Computed values

| crystal | symmetry | case | experimental value | theory | mean atomic volume [Å3/atom] |
|---|---|---|---|---|---|
| α-GeTe | - | - | GeTe (Fm-3m): volume = 26.81 Å³/atom (diffraction) | PET-OMAD-S (machine-learned potential) | 26.1 |
| fluorite-type CoSi2 | Fm-3m | +1.5% uniaxial strain along [001] | unstrained CoSi2 (Fm-3m): volume = 12.87 Å³/atom (diffraction) | PBE+rVV10L | 12.8 |
| NaZn₂ | Fd3̄m | - | - | PBEsol | 18.0 |
| Ag₃Pt | Pm3̄m | - | - | optB88-vdW | 17.4 |
| K₂MgZnF₆ | Fm3̄m | - | - | LDA | 12.2 |
| ordered Mg₀.₅Zn₀.₅S | P4̄m2 | - | - | BLYP | 22.5 |
| NbCuRhAl | P4mm | - | - | PET-OMat-S (machine-learned potential) | 14.5 |
| half-Heusler ScAuSn | - | - | volume = 22.04 Å³/atom (diffraction) | LDA | 21.4 |
| MgO | Fm3̄m | -2.4% (111) biaxial strain | unstrained MgO (Fm-3m): volume = 9.33 Å³/atom (diffraction) | PBE | 9.4 |
| GaAl₂As₂Sb | I4̄m2 | - | - | PBEsol | 24.9 |
| Ba₂N | R3̄m | - | volume = 35.03 Å³/atom (293 K, diffraction) | MACE-MPA-0 (machine-learned potential) | 35.9 |
| antifluorite K₂S | - | uniaxial strain ∥ [111]: +2% | unstrained K2S (Fm-3m): volume = 33.65 Å³/atom (diffraction) | PBEsol | 33.3 |
| c-BAs | - | - | volume = 13.63 Å³/atom (diffraction) | GFN1-xTB (tight binding) | 13.1 |
| C | Fd-3m | at 3 GPa | C (Fd-3m) at ambient pressure: volume = 5.67 Å³/atom (293 K, diffraction) | PBE | 5.7 |
| PbFCl-type CaFCl | - | +1.5% (001) biaxial strain | unstrained CaFCl (P4/nmm): volume = 17.23 Å³/atom (diffraction) | PET-OMat-S (machine-learned potential) | 17.8 |
| wurtzite BP | P63mc | at 1.5 GPa | BP (F-43m) at ambient pressure: volume = 11.68 Å³/atom (diffraction) | LDA | 11.2 |
| C54 TiSi2 | Fddd | -1.5% uniaxial strain along [010] | unstrained TiSi2 (Fddd): volume = 14.14 Å³/atom (diffraction) | PBEsol | 13.6 |
| ordered Ge₀.₅Si₀.₅C | R3m | - | - | PBEsol | 11.5 |
| AlB2-type HfB₂ | P6/mmm | - | volume = 9.90 Å³/atom (diffraction) | PET-OMAD-S (machine-learned potential) | 9.8 |
| Sr₂PdO₃ | Immm | - | volume = 15.05 Å³/atom (diffraction) | MACE-MPA-0 (machine-learned potential) | 15.6 |
| wurtzite InN | P63mc | +3% biaxial strain in the (0001) plane | unstrained InN (P63mc): volume = 15.39 Å³/atom (diffraction) | PET-OMAD-S (machine-learned potential) | 16.1 |
| hexagonal close-packed Y | - | - | volume = 33.01 Å³/atom (diffraction) | r2SCAN | 33.4 |
| BeO | P4₂/mnm | - | volume = 6.97 Å³/atom (diffraction) | Tersoff (force field) | 7.9 |
| CsCl-type MgPd | Pm3̄m | - | volume = 15.78 Å³/atom (diffraction) | PET-OMat-S (machine-learned potential) | 16.2 |